DFT results

- Zn₃Au₂Nb [P4/mmm, tetragonal]: PET-OMat-S (machine-learned potential) mean atomic volume 16 Å^3/atom
- rock-salt strontium selenide [Fm3̄m, cubic]: vdW-DF mean atomic volume 33 Å^3/atom [lab value: volume 30.23 Å³/atom (diffraction)]
- Ba2NaAuO4 [P4/mmm]: SevenNet-l3i5 (machine-learned potential) mean atomic volume 18 Å^3/atom
- In₄V₂Hf [I4/mmm, tetragonal]: PBEsol mean atomic volume 19 Å^3/atom
- Ag2CdSnSe4 [I-42m]: r²SCAN mean atomic volume 28 Å^3/atom
- Ca3BN3 [P4/mmm]: HSE06 mean atomic volume 15 Å^3/atom [lab value: volume 14.78 Å³/atom (diffraction)]
- ordered GeS₁.₂₅Se₀.₇₅ [Pm, monoclinic]: rVV10 mean atomic volume 22 Å^3/atom
- SnAu₂Ba₂ [Immm, orthorhombic]: HSE06 mean atomic volume 31 Å^3/atom
- NaLiBe2Sb2 [P-3m1], +1.2% uniaxial strain along [11-20]: AM05 mean atomic volume 20 Å^3/atom
- ordered Cd₀.₆Zn₀.₄Se₀.₂Te₀.₈ [I4̄m2, tetragonal]: r²SCAN mean atomic volume 31 Å^3/atom
- GaTa₃ [P4/mmm, tetragonal]: r2SCAN+SOC mean atomic volume 17 Å^3/atom
- In5P3AsSb [Cm], +2.25% biaxial strain in the (001) plane: PBEsol mean atomic volume 28 Å^3/atom
- beta-bismuth(III) arsenate, (110) in-plane biaxial strain of -1%: PET-OMat-S (machine-learned potential) mean atomic volume 13 Å^3/atom [lab value: unstrained BiAsO4 (I41/a): volume 12.58 Å³/atom (diffraction)]
- Ni₃Ge [P6₃/mmc, hexagonal], under uniaxial strain of +2.4% in the [11̄00] direction: r2SCAN-L mean atomic volume 11 Å^3/atom
- Zr4Te3Se [C2]: r2SCANh mean atomic volume 23 Å^3/atom
- Ga₂CuAsS₂ [I4̄m2, tetragonal]: WC mean atomic volume 20 Å^3/atom
- ordered ZnSiP₀.₅As₁.₅ [C2, monoclinic]: r²SCAN mean atomic volume 21 Å^3/atom
- InSbO₃ [R3m, rhombohedral], at p = 1.5 GPa: PBEsol mean atomic volume 15 Å^3/atom
- SnCd₂S₃ [Immm, orthorhombic]: PBEsol mean atomic volume 21 Å^3/atom
- Ba3La4O9 [R32]: MACE-MPA-0 (machine-learned potential) mean atomic volume 20 Å^3/atom
- Co₂SbAsS₂ [P2₁, monoclinic], under uniaxial strain of +1% in the [001] direction: MS1 mean atomic volume 16 Å^3/atom
- Nb2Se [P4/nmm]: HSE06+D3(BJ) mean atomic volume 17 Å^3/atom [lab value: Nb2Se (C2/m): volume 18.51 Å³/atom (diffraction)]
- Cd2MgS2Te [P3m1]: PET-OMAD-S (machine-learned potential) mean atomic volume 27 Å^3/atom
- GeGa4STe6 [P-3m1]: rVV10 mean atomic volume 27 Å^3/atom